Computed values

When an atomically thin sheet of Sb₂SSeI₂ (space group Pmc2₁, #26) (2-layer-thick film) is calculated with HSE06@PBE, the calculated minimum direct band gap is 2.155 eV. We ran HSE06@PBE on Mg₂ZnO₃ (space group P2₁/m, #11) and found that its calculated minimum direct band gap is 5.343 eV. When the (001) surface of SnGeO4 (space group I41/a) (10.7 Å film) is calculated with HSE06@PBE, the calculated minimum direct band gap is 3.073 eV. When GeBi₂Se₂Te₂ (space group R3m, #160) is calculated with rev-vdW-DF2, the calculated minimum direct band gap is 0.394 eV. We ran HSE06@PBE on LiAlO2 (space group P41212) and found that its calculated minimum direct band gap is 6.427 eV. When the (11-20) surface of BiSb (space group R3m) (11.1 Å film) is calculated with HSEsol (remark: doubtful: the step to a band edge, which was taken from another method's bands, may not hold here), the calculated minimum direct band gap is 0.402 eV. When an atomically thin sheet of CdI2-type tin diselenide (layer number N = 1) is calculated with DFT (LDA), the calculated minimum direct band gap is 1.127 eV. Experimentally, bulk SnSe2 (CdI2 type, P-3m1) has a smallest direct gap of 1.62 eV (single crystal, 300 K, forbidden direct transitions, optical absorption edge). We ran PBE+D3 on the (101̄0) surface of Ga₃PAs₂ (space group P6₃mc, #186) (10.2 Å thick) and found that its calculated minimum direct band gap is 1.029 eV. We ran HSE06@PBE on indium monoselenide (space group R3m, #160) and found that its calculated minimum direct band gap is 0.898 eV. Experiment gives it a smallest direct gap of 1.35 eV (rhombohedral). We ran HSE06@PBE on an atomically thin sheet of gamma-gallium selenide (space group R3m, #160) (3-layer-thick film) and found that its calculated minimum direct band gap is 2.124 eV. Experiment gives GaSe (R3m) a band gap of 3.5 eV (film, doped, 1 layer, 77 K, Scanning tunnelling spectroscopy). When the (100) surface of α-cristobalite-like carbon dioxide (6.0 Å thick) is calculated with PBE0@PBE, the calculated minimum direct band gap is 7.663 eV. When the (112̄0) surface of ordered AlAs₀.₅P₀.₅ (space group P3m1, #156) (9.9 Å thick) is calculated with HSE06@PBE, the calculated minimum direct band gap is 2.534 eV. We ran HSE06@PBE on the (112̄0) surface of ilmenite-type lithium metaarsenate (9.6 Å thick) and found that its calculated minimum direct band gap is 4.781 eV. When a sheet of PbSe (space group Cmcm) (2 layers) is calculated with rev-vdW-DF2, the calculated minimum direct band gap is 1.086 eV. Experiment gives bulk PbSe (rocksalt, Fm-3m) a smallest direct gap of 0.29 eV (300 K, direct). We ran HSE06@PBE on an atomically thin sheet of WMoS₃Se (space group Pm, #6) (layer number N = 1) and found that its calculated minimum direct band gap is 2.343 eV. We ran HSE06@PBE on the (101̄0) surface of wurtzite zinc selenide (10.5 Å thick) and found that its calculated minimum direct band gap is 2.575 eV. In the lab, bulk ZnSe (wurtzite, P63mc) shows a band gap of 2.8 eV (0 K, direct). We ran r2SCAN+rVV10 on ordered GaSe₀.₅S₀.₅ (space group P3̄m1, #164) and found that its calculated minimum direct band gap is 1.647 eV. When the (112̄0) surface of In₂GaAs₃ (space group P3m1, #156) (6.4 Å thick) is calculated with hybrid DFT (HSE06), the calculated minimum direct band gap is 1.423 eV. We ran PBE0@PBE on an atomically thin sheet of ZrSSe (space group P3̄m1, #164) (4-layer-thick film) and found that its calculated minimum direct band gap is 2.978 eV. We ran DFT-PBEsol on the (110) surface of ordered Ge₀.₇₅Si₀.₂₅ (space group C2/m, #12) (slab thickness 7.6 Å, H-passivated) and found that its calculated minimum direct band gap is 1.714 eV. We ran DFT-PBEsol on the (110) surface of ordered Mg₀.₇₅Zn₀.₂₅O (space group P4/mmm, #123) (4.2 Å thick) and found that its calculated minimum direct band gap is 2.800 eV. We ran HSE06@PBE on the (100) surface of CsO₃Cl (space group Pmn2₁, #31) (13.1 Å thick) and found that its calculated minimum direct band gap is 6.772 eV. We ran DFT-PBE on the (001) surface of aluminum tantalate (space group C2/m, #12) (12.4 Å thick) and found that its calculated minimum direct band gap is 4.033 eV. When the (001) surface of rutile tin dioxide (space group P4₂/mnm, #136) (6.4 Å thick) is calculated with HSE06@PBE, the calculated minimum direct band gap is 2.486 eV. In the lab, bulk SnO2 (tetragonal, P42/mnm) shows a band gap of 3.6 eV. When the (112̄0) surface of ordered Sc₀.₅Ga₀.₅N (space group P3m1, #156) (10.1 Å thick) is calculated with HSE03, the calculated minimum direct band gap is 2.697 eV. We ran hybrid DFT (HSE06) on ordered Hf₀.₇₅Ti₀.₂₅S₂ (space group P3̄m1, #164) and found that its calculated minimum direct band gap is 1.247 eV. We ran PBE+D3(BJ) on the (110) surface of theta-alumina (space group C2/m, #12) (8.6 Å thick) and found that its calculated minimum direct band gap is 3.207 eV. As measured, bulk Al2O3 (α, R-3c) has a band gap of 8.8 eV (300 K). When wurtzite indium phosphide (space group P6₃mc, #186) is calculated with HSE03, the calculated minimum direct band gap is 1.151 eV. When InP (P63mc) is measured, the band gap is 1.42 eV (nanostructure, 300 K, photoluminescence). We ran hybrid DFT (HSE06) on an atomically thin sheet of MgGeBr₆ (space group R3, #146) (layer number N = 1) and found that its calculated minimum direct band gap is 2.668 eV. We ran HSE06@PBE on the (100) surface of ferroelectric orthorhombic zirconia (8.0 Å thick) and found that its calculated minimum direct band gap is 5.625 eV. Experiment gives bulk ZrO2 (monoclinic, P21/c) a smallest direct gap of 5.3 eV (electron energy loss spectroscopy). When the (010) surface of RbYCdAs₂ (space group Cmc2₁, #36) (22.5 Å thick) is calculated with PBE0@PBE, the calculated minimum direct band gap is 1.660 eV. When the (112̄0) surface of ordered AlP₀.₄As₀.₆ (space group R3m, #160) (8.0 Å thick) is calculated with HSEsol, the calculated minimum direct band gap is 2.147 eV.